Computed values

Calculations on TiMo3 [R-3m] (-3% biaxial strain in the (11-20) plane) with r2SCAN yield a V/N of 15.2 Å3/atom.
Calculations on La4RuAg2 [C2/m, no. 12] (P = 6 GPa) with PET-MAD-S 1.6 (machine-learned potential) yield a V/N of 24.0 Å3/atom.
With r2SCAN, we obtain for V5Co6Si [Cmmm, no. 65] a V/N of 11.8 Å3/atom.
With PBEsol, we obtain for La3FeInS7 [P63] (remark: not the ground state) a V/N of 22.6 Å3/atom. In experiments on it, the volume is 23.27 Å³/atom (173 K, diffraction).
With PET-OMat-S (machine-learned potential), we obtain for InCuS [R-3m, no. 166] a V/N of 23.6 Å3/atom.
Calculations on HfRh4Ag2Si [P4/mmm, no. 123] with r2SCAN yield a V/N of 15.0 Å3/atom.
With r2SCAN, we obtain for SbGaN2 [R-3m, no. 166] a V/N of 12.4 Å3/atom.
With SevenNet-l3i5 (machine-learned potential), we obtain for TiSiO4 [F-43m] a V/N of 21.0 Å3/atom.
Calculations on Sn2GeSi [R3m] with PBEsol yield a V/N of 27.8 Å3/atom.
With rigid-ion Morse (force field), we obtain for MnO [R-3m, no. 166] (-1.2% isotropic strain within the (0001) plane) a V/N of 10.8 Å3/atom. Experimentally, unstrained MnO (Fm-3m) has a volume of 10.98 Å³/atom (diffraction).
With rVV10, we obtain for C10H24Cu2N4O8 [P-1, no. 2] (P = 8 GPa) (remark: not the ground state; doubtful) a V/N of 6.9 Å3/atom. Measurements on C10H24Cu2N4O8 (P-1) at ambient pressure find a volume of 8.57 Å³/atom (123 K, diffraction).
With HSE06, we obtain for Sn2FeTe2F2 [P-4m2, no. 115] (remark: doubtful: the cell isn't fully relaxed) a V/N of 23.3 Å3/atom.
With r2SCAN, we obtain for CmS2 [Fm-3m, no. 225] a V/N of 23.5 Å3/atom.
With PBEsol, we obtain for CrPt4 [I4/m, no. 87] (remark: not the ground state) a V/N of 14.4 Å3/atom.
With PET-OMat-S (machine-learned potential), we obtain for ReNiSn [P-42m, no. 111] a V/N of 17.1 Å3/atom.
Calculations on baddeleyite-type TaNO with r2SCAN yield a V/N of 10.7 Å3/atom. In the lab, TaNO (P21/c) shows a volume of 10.66 Å³/atom (diffraction).
With PBEsol, we obtain for Ta3CrAl2C2 [P3m1] (+3% biaxial strain in the (0001) plane) a V/N of 13.8 Å3/atom.
With HSE06, we obtain for TaWCo9Cu [R3m, no. 160] a V/N of 12.3 Å3/atom.
With r2SCAN, we obtain for Sn2GePb [P-6m2, no. 187] (+0.8% isotropic strain within the (10-10) plane) a V/N of 33.9 Å3/atom.
Calculations on CuS [P3m1, no. 156] with r²SCAN+SOC yield a V/N of 17.3 Å3/atom. In experiments on CuS (P63/mmc), the volume is 16.82 Å³/atom (55 K, diffraction).
With PBEsol, we obtain for Fe3B2 [P4/mbm, no. 127] (P = 3 GPa) a V/N of 8.3 Å3/atom.
With PET-MAD-S 1.6 (machine-learned potential), we obtain for Ba2Rh2Zn [C2/c, no. 15] a V/N of 24.4 Å3/atom.
With PBEsol+D3, we obtain for AgBi2 [P-3m1, no. 164] a V/N of 26.6 Å3/atom.
With PBEsol, we obtain for PdInSb4 [P4/mmm, no. 123] a V/N of 27.0 Å3/atom.
Calculations on Zr5Al3C [P63/mcm, no. 193] with r2SCAN yield a V/N of 18.7 Å3/atom.
With PET-MAD-S 1.6+D3(BJ) (machine-learned potential), we obtain for C16H4Br4N4 [P-1, no. 2] (+3.6% isotropic strain within the (100) plane) a V/N of 14.2 Å3/atom.
Calculations on Mo4Co3Ir [Pmm2, no. 25] (P = 2 GPa) with PBEsol yield a V/N of 13.0 Å3/atom.
Calculations on HfTa3C3Si [R3m, no. 160] with HSE06 yield a V/N of 12.8 Å3/atom.
With optB88-vdW, we obtain for As2SeTe2 [R-3m, no. 166] a V/N of 28.1 Å3/atom.
Calculations on Ag7Pb3 [C2/m] with EAM (force field) yield a V/N of 20.9 Å3/atom.
Calculations on Pb2HgSeTe2 [I4/mmm] with PET-OMat-S (machine-learned potential) yield a V/N of 32.7 Å3/atom.
Calculations on RbAgSiF6 [P312, no. 149] with HSE06 yield a V/N of 17.8 Å3/atom.